| compound | space group | case | functional | remark | calculated E_gap [eV] | experimental value |
|---|---|---|---|---|---|---|
| KVOBr3Cl | P1 | - | DFT-HSE06 | - | 2.02 | - |
| MgV2F6 | C2/m, #12 | - | DFT (LDA) | not the ground state | 0.91 | - |
| ScAgTiS4 | Imma, #74 | - | HSEsol | - | 0.58 | - |
| VRu2 | Immm, #71 | - | rev-vdW-DF2 | - | 0.00 | - |
| CaZrN2 | R-3m | - | DFT-r2SCAN | - | 0.83 | - |
| Ru4Zn3NiP4 | P-43m, #215 | - | HSEsol | - | 0.00 | - |
| SiSe2 | I-42d, #122 | 3 GPa | DFT-PBEsol | - | 1.62 | SiSe2 (phase not stated) at ambient pressure: band gap 2.4 eV |
| PtAg3 | Pm-3m | +2% uniaxial strain along [111] | DFT-HSE06 | - | 0.00 | - |
| InGa3AsSb3 | Cm | - | DFT-HSE06 | - | 0.00 | - |
| Pt5Cu | Amm2, #38 | - | DFT (LDA) | - | 0.00 | - |
| CsRbLi4F6 | Cmmm, #65 | - | DFT-r2SCAN | - | 8.03 | - |
| BaLa2ZnO5 | I4/mcm, #140 | - | DFT-r2SCAN | - | 3.59 | optical gap 4.7 eV (roughly, from a Tauc plot for an indirect gap, at an unstated temperature, by diffuse reflectance, on a powder) |